When a nanosheet of TbLaTe₆ (isotropic in-plane strain of +1.6%) is calculated with PBEsol, the mean distance to the closest neighbouring atom is 3.150 Å, the out-of-plane distance between the outermost atoms is 9.069 Å, the minimum first-shell coordination distance d_min of Te is 3.109 Å and the longest Te bond length in the first coordination shell is 3.357 Å.

We ran PBEsol on Ba₂ZrTaO₆ (P4/mmm) and found that its wavenumber of the lowest-lying optical phonon at the Brillouin zone centre (negative if imaginary) is 92.96 cm⁻¹.

When MnAlF₅ (Cmcm) (ferromagnetic order) is calculated with LDA, the net magnetization is 0.71 μ_B/atom.

We ran r2SCAN on Sr₂RuSnO₆ (I4/m) and found that its highest spin magnetic moment among all atomic sites is 1.149 μB.

When Co₂PdNi₂ (R3̄m) (biaxially strained by +2% in the (0001) plane) is calculated with r2SCAN, the DOS within ~0.2 eV of EF is 1.132 states/eV per atom, the spin polarization ratio near the Fermi energy is -76.01 % and the highest spin magnetic moment among all atomic sites is 2.004 μB.

When TaMoS₂Se₂ (P3m1) (under +1.5% shear between [11̄00] and [112̄0]) is calculated with PBE+D3(BJ), the mean distance to the closest neighbouring atom is 2.471 Å, the minimum first-shell coordination distance d_min of Se is 2.534 Å and the longest Se bond length in the first coordination shell is 2.586 Å.

When PdRuFe₄ (Cmme) (biaxially strained by +1.2% in the (001) plane) is calculated with PBE, the longest Pd bond length in the first coordination shell is 3.072 Å and the lattice strain Δd/d0 of the (001) planes is -0.899 %.

When a nanosheet of TiSeTe is calculated with RPBE (remark: doubtful), the ionization potential (IP) is 5.29 eV.

When MnFeCo₃Ni₃ (R3̄m) (biaxially strained by +1.5% in the (0001) plane) is calculated with PBEsol, the lattice strain Δd/d0 of the (0001) planes is -0.687 %.

In the lab, unstrained TiAl2 (Cmmm) shows a volume of 16.09 Å³/atom (diffraction). When h-TiAl₂ (+0.75% uniaxial deformation along [001]) is calculated with PBEsol, the atomic volume is 15.6 Å³/atom.

We ran PBE on TiSi (Cmmm) (+2% uniaxial deformation along [100]) and found that its longest Ti bond length in the first coordination shell is 2.806 Å and its avg. transverse strain εT is -0.866 %.

When PbSi₇ (Amm2) is calculated with PBEsol, the atomic volume is 22.0 Å³/atom.

We ran PBE0@PBE on PbCdS₂ (P3m1) and found that its computed bandgap energy is 2.55 eV.

As measured, BaS (Fm-3m) has a volume of 32.58 Å³/atom (diffraction). When rocksalt BaS (Fm3̄m) is calculated with PBE, the atomic volume is 33.4 Å³/atom.

When LuOI (P4/nmm) (+2% biaxial strain in the (001) plane, other dimensions held) is calculated with PBE+D3(BJ) (remark: without LO-TO splitting), the top zone-centre optical mode is 506 cm⁻¹.

In experiments on ThO2 (Fm-3m), the highest zone-centre phonon is 465.7 cm⁻¹ (Raman). When ThO₂ (Fm3̄m) is calculated with PBEsol (remark: without LO-TO splitting), the top zone-centre optical mode is 451 cm⁻¹.

When L11 NiCu is calculated with LDA, the mean Fermi velocity ⟨vF⟩ is 3.508 10⁵ m/s and the highest spin magnetic moment among all atomic sites is 0.000 μB.

In experiments on Fe (Im-3m), the C12 is 140 GPa (α, 298 K). When α-Fe is calculated with PBEsol (remark: doubtful), the stiffness matrix element C12 is 173.7 GPa.

We ran PET-OMAD-S (machine-learned potential) on ordered Hf₀.₅Zr₀.₅N (P6̄m2) (biaxially strained by -1% in the (0001) plane) and found that its elastic strain energy is 3.858 meV atom⁻¹ and its mean in-plane stress σ∥ (positive = tensile) is -5.465 GPa.

When Cs3CoF6 (Fm-3m) is calculated with PBE (remark: not the ground state), the cell parameter a is 9.585 Å, the mass density is 4.312 g/cc and the mean distance to the closest neighbouring atom is 2.336 Å.

We ran PBEsol on Al₄HfZrC₅ (R3m) (-3% (0001) biaxial strain, out-of-plane dimension fixed) and found that its DOS within ~0.4 eV of EF is 0.168 states/eV per atom, its elastic strain energy is 37.02 meV atom⁻¹ and its mean in-plane stress σ∥ (positive = tensile) is -17.82 GPa.

We ran PET-OMat-S (machine-learned potential) on ordered Ta₀.₅Nb₀.₅N (P6̄m2) and found that its isotropic shear modulus μ (Hill approximation) is 218.5 GPa, its E_Hill is 537.7 GPa, its stiffness matrix element C11 is 618.5 GPa, its stiffness matrix element C12 is 195.3 GPa, its stiffness matrix element C13 is 148.9 GPa and its stiffness matrix element C33 is 774.0 GPa.

When a nanosheet of SnBiSbTe₄ (isotropic in-plane strain of +1.5%) is calculated with PBE, the computed smallest valence-to-conduction band gap at the same k-point is 0.867 eV.

When CoAgSi2 (Pmc21) (-1% biaxial strain in the (100) plane) is calculated with MACE-MPA-0 (machine-learned potential) (remark: doubtful: it relaxed to a cell whose proportions differ from the given one's by over 8%), the elastic strain energy is 0.825 meV atom⁻¹ and the mean in-plane stress σ∥ (positive = tensile) is -0.964 GPa.

As measured, TiO2 (P42/mnm) has a volume of 10.41 Å³/atom (diffraction). We ran GFN1-xTB (tight binding) on TiO₂ (P3₂21) and found that its atomic volume is 17.0 Å³/atom.

When a nanosheet of SnO₂ is calculated with PBEsol, the ionization potential (IP) is 8.41 eV.

When RuAl (Pm3̄m) (constrained to the NiAl lattice) is calculated with PBE (remark: doubtful), the mean Fermi velocity ⟨vF⟩ is 6.264 10⁵ m/s.

We ran PET-OMat-S (machine-learned potential) on YCrGe₂ (Cmcm) (remark: without LO-TO splitting) and found that its top zone-centre optical mode is 309 cm⁻¹.

We ran LDA on rock-salt TiN (Fm-3m) (remark: without LO-TO splitting) and found that its top zone-centre optical mode is 554 cm⁻¹.

Measurements on W0.5Mo0.5SSe (alloy, P63/mmc) find an optical gap of 1.74 eV (nanostructure, UV-Vis absorbance). When ordered W₀.₅Mo₀.₅SSe (P3m1) (-4.5% (0001) biaxial strain, out-of-plane dimension fixed) is calculated with HSE06, the computed bandgap energy is 1.21 eV.

We ran PBEsol0 on ordered Sn₀.₅Si₀.₅C (P6₃mc) and found that its computed smallest valence-to-conduction band gap at the same k-point is 4.454 eV.

We ran PW91 on ScAgF₄ (R3̄m) (remark: doubtful) and found that its harmonic mean of the directional hole effective masses is 5.046 m0.